Calculated properties

[rev-vdW-DF2] tetragonal CO2Ti2 (I4/mmm): density of states within about 0.2 eV of the Fermi level = 0.139 states/eV per atom
[DFT-LDA] orthorhombic ordered Mg0.5Zn0.5PC (Pmm2): formation energy = 0.27 eV per atom
[GGA-PBE] trigonal Cu6S5Se (P3m1), pressurized to 3 GPa: density of states within about 0.4 eV of the Fermi level = 0.320 states/eV per atom
[Tersoff (force field)] quartz (O2Si) (P3_221), ε_biax = +1% in the (0001) plane: volume = 13.9 Å³ per atom; vs experiment: unstrained O2Si (P3221): volume 12.56 Å³/atom (298 K, diffraction)
[GGA-PBE] palmierite-type Ba3Nb2O8: density = 5.173 g/cm³, mean distance to the nearest neighbour = 2.035 Å, lattice constant a = 6.136 Å, lattice constant c = 21.44 Å, mean distance from the Nb site to its 4 nearest neighbours = 1.850 Å; vs experiment: a = 6.048, c = 21.289 Å (diffraction)
[r2SCAN meta-GGA] monoclinic Hg2Pb3Se5 (C2/m): formation energy = -0.43 eV per atom
[GGA-PBE] rhombohedral ordered Hf0.6Zr0.4N (R-3m), ε_biax = -0.5% in the (0001) plane: strain normal to the (0001) plane = 0.434 %
[PET-OMat-S (machine-learned potential)] rhombohedral HSbTe3 (R-3): formation energy = 0.21 eV per atom
[PBE+U] Sr4Ir3CrO12 (P-1): lattice constant a = 5.596 Å, lattice constant b = 5.627 Å, lattice constant c = 7.966 Å
[GGA-PBE] rhombohedral Ag2O6SbTa (R-3), +1.8% [1-100]/[0001] shear strain: energy relative to the unstrained cell = 1.056 meV/atom, shear stress = 1.526 GPa
[HSE06@PBE] orthorhombic GeO3Si (Amm2): calculated smallest direct gap = 3.950 eV
[GGA-PBEsol] rhombohedral InO3Sc (R3c), ε_biax = +0.5% in the (10-10) plane (remark: without LO-TO splitting): highest zone-center phonon = 620 cm⁻¹
[PW91] tetragonal Al2FeMnSn2 (P-4m2): density of states within about 0.2 eV of the Fermi level = 0.680 states/eV per atom, spin polarisation near the Fermi level = -57.59 %, largest spin moment on one atom = 2.088 μB
[AM05] hexagonal NZr (P6_3/mmc) (remark: doubtful): mean Fermi velocity = 4.759 10⁵ m/s
[GGA-PBEsol] monoclinic ordered In0.5Ga1.5O3 (Cm): formation energy = -1.87 eV per atom
[GGA-PBEsol] cubic ordered Ti0.5Hf0.5O2 (F-43m), ε_biax = -0.5% in the (001) plane: density = 3.015 g/cm³, mean distance to the nearest neighbour = 1.824 Å, shortest distance from Hf to its first shell of neighbours = 1.929 Å, longest distance from Hf to its first shell of neighbours = 1.929 Å, strain normal to the (001) plane = 0.787 %; vs experiment: unstrained Ti0.5Hf0.5O2 (Pbcn): density 7.21 g/cm³
[PET-OMat-S (machine-learned potential)] monoclinic ordered NiGe0.5Si0.5 (P2_1), ε_biax = +2% in the (001) plane: energy relative to the unstrained cell = 3.540 meV/atom, mean in-plane stress, positive in tension = 2.445 GPa
[GGA-PBE] cubic C4HfNb3 (P-43m): density = 7.209 g/cm³, mean distance to the nearest neighbour = 2.103 Å, lattice constant a = 4.882 Å, mean distance from the Nb site to its 4 nearest neighbours = 2.092 Å
[LAK] monoclinic CLiO2 (P2_1/c): hole mass (harmonic mean over directions) = 1.760 m_e
[r2SCAN meta-GGA] orthorhombic GaN6Sc4Y (Cmmm), ε_biax = +0.8% in the (010) plane: longest distance from Ga to its first shell of neighbours = 2.299 Å, strain normal to the (010) plane = -0.517 %
[DFT-LDA] orthorhombic Mn2NiPt (Pmmm), ε_biax = +1% in the (001) plane (remark: doubtful): density of states within about 0.2 eV of the Fermi level = 1.339 states/eV per atom, mean Fermi velocity = 2.141 10⁵ m/s, energy relative to the unstrained cell = 3.913 meV/atom, mean in-plane stress, positive in tension = 5.683 GPa
[GGA-PBEsol] GaI4Na, sheet: mean distance to the nearest neighbour = 2.823 Å, height between the outermost atoms = 3.282 Å, lattice constant a = 4.131 Å, lattice constant b = 7.659 Å, mean distance from the Ga site to its 6 nearest neighbours = 2.813 Å
[rVV10] 2H-NbSe2: density of states within about 0.2 eV of the Fermi level = 1.012 states/eV per atom, shear modulus (Hill average) = 18.58 GPa, Young's modulus (Hill average) = 49.09 GPa, elastic constant C11 = 131.2 GPa, elastic constant C12 = 46.99 GPa, elastic constant C13 = 13.85 GPa; vs experiment: C11 106 GPa, C12 14 GPa, C13 31 GPa
[DFT-LDA] monoclinic ordered SrHf0.5Zr0.5O3 (P2_1/c): electron effective mass = 0.64 electron masses
[GLLB-SC] Ta3VO10 (Pm), at 15 GPa: hole mass (harmonic mean over directions) = 2.651 m_e
[PBE0@PBE] rhombohedral ordered Cd0.5Zn0.5Te (R3m), pressurized to 2 GPa: calculated smallest direct gap = 2.200 eV
[GGA-PBEsol] cubic HfPtSi (F-43m): formation energy = -1.03 eV per atom
[GGA-PBEsol] orthorhombic CSi5Sn2 (Cmm2), uniaxial strain ε = -3% along [100] (remark: doubtful): energy relative to the unstrained cell = 4.695 meV/atom
[PBE+U] orthorhombic Bi3Mn2O7 (Cmc2_1): lattice constant a = 20.44 Å, lattice constant b = 5.851 Å, lattice constant c = 5.833 Å
[PBE+D3(BJ)] trigonal PtS4Sn (P-3m1): calculated band gap = 0.59 eV
[HSE06 hybrid DFT] Pt2S2Se3SnTe, sheet: calculated smallest direct gap = 2.035 eV
[GGA-PBE] trigonal Al4Cu2Ni3Ru (P3m1): volume = 14.0 Å³ per atom